## ordered HgS0.5Se0.5 (space group P-4m2, No. 115)
RPBE+D3 results
volume: 28.2 Å^3/atom

## spinel CdIn2O4 (space group Fd-3m, No. 227), +1.5% biaxial strain in the (001) plane, other dimensions held
PBE+D3(BJ) results
theoretical E_g^dir: 1.029 eV

## Zn3GaAlO6 (space group R3m, No. 160)
PBEsol results
heat of formation: -1.89 eV per atom

## Cr2FeSi2P10 (space group P21/c)
PBE results
lattice parameter a: 4.912 Å
length of lattice vector b: 13.71 Å
c-axis length: 7.120 Å
angle β between the conventional lattice vectors a and c: 102.7 deg

## Pb2SiSe4 (space group P21/c, No. 14), +1% uniaxial strain along [001]
PBE results
volume: 31.2 Å^3/atom
experimental value: unstrained Pb2SiSe4 (P21/c): volume 27.97 Å³/atom (diffraction)

## Ba2HfPbO6 (space group P4/mmm, No. 123)
TPSS results
theoretical E_g^dir: 0.974 eV

## Bi3AlO6 (space group R3), -3% biaxial strain in the (0001) plane
PBE results
ε_⊥ (normal to the (0001) plane): 4.591 %

## ordered Mg0.5Zn0.5O (space group P-4m2, No. 115), +2.4% biaxial strain in the (001) plane
GW (G0W0@PBE) results
theoretical bandgap: 3.51 eV
experimental value: Mg0.5Zn0.5O (alloy, P63mc): band gap 4.5 eV (film)

## NdNiSn (space group Pnma, No. 62)
PBE results
lattice parameter a: 7.468 Å
length of lattice vector b: 4.585 Å
c-axis length: 7.678 Å
experimental value: a = 7.325, b = 4.501, c = 7.613 Å (30 K, neutron powder diffraction, on the paper's own axes)

## Pb5ZnS5Se (space group P2, No. 3)
LDA results
remark: doubtful: it includes the strain energy of another functional's geometry
heat of formation: -0.52 eV per atom

## MgLa2TiO6 (space group P4/mmm, No. 123), on the lattice of MgLa2SiO6
r2SCAN results
average nearest-neighbor distance: 2.026 Å
⟨d⟩ from the Ti site to its 6 NNs: 1.892 Å

## ordered Sn0.25Si0.25Ge0.5 (space group R3m, No. 160), +1% biaxial strain in the (10-10) plane
GFN1-xTB (tight binding) results
total energy per atom referenced to zero strain: 1.862 meV atom⁻¹
average of the two in-plane principal stresses (tension taken as positive): 1.124 GPa